Compound, Symmetry, System, experimental value, Theory, Remark, Top optical phonon [cm-1]
CaF2-type cobalt disilicide, -, under 5 GPa, -, GGA-PBE, without LO-TO splitting, 347
2H-silicon carbide, P6₃mc, under uniaxial strain of -1.2% in the [0001] direction, "unstrained SiC (3-layer polytype, F-43m): highest zone-centre phonon = 795 cm⁻¹ (Raman)", GGA-PBEsol, without LO-TO splitting, 844
trigonal Pb₂SSe, P3m1, -, -, MACE-MPA-0 (machine-learned potential), without LO-TO splitting, 185
fluorite-type strontium chloride, Fm3̄m, under uniaxial strain of -4.5% in the [111] direction, -, GGA-PBEsol, without LO-TO splitting, 188
tetragonal intermetallic AgAl₃, I4/mmm, -, -, PET-OMAD-S (machine-learned potential), without LO-TO splitting, 276
cubic intermetallic TiNbMoRh, F4̄3m, -, -, r²SCAN, without LO-TO splitting, 241
cubic intermetallic TiWTaAl, F4̄3m, -, -, PET-OMAD-S (machine-learned potential), without LO-TO splitting, 319
cubic intermetallic Li₂PdGa, F4̄3m, -, -, PET-OMAD-S (machine-learned potential), without LO-TO splitting, 419
trigonal hafnium tantalum carbide HfTa₂C₃, P3̄m1, -, -, PET-OMat-S (machine-learned potential), without LO-TO splitting, 632
Mg3Sb2, P-3m1, at 2 GPa, -, LDA, without LO-TO splitting, 261
tetragonal barium trisulfide, P4̄2₁m, -, -, GGA-PBEsol, without LO-TO splitting, 456
cubic intermetallic CaPb₃, Pm3̄m, at the lattice parameters of LaPb₃, -, PET-OMAD-S (machine-learned potential), without LO-TO splitting, 137
rhombohedral calcium tin nitride CaSnN₂, R3̄m, -, -, GGA-PBEsol, without LO-TO splitting, 791
Heusler InNi₂Sc, -, -, -, PET-OMAD-S (machine-learned potential), without LO-TO splitting, 246
trigonal magnesium zinc selenide MgZnSe₂, P3m1, -, -, PET-OMAD-S (machine-learned potential), without LO-TO splitting, 288
TaMoN2, P-6m2, -, -, PET-OMAD-S (machine-learned potential), without LO-TO splitting, 580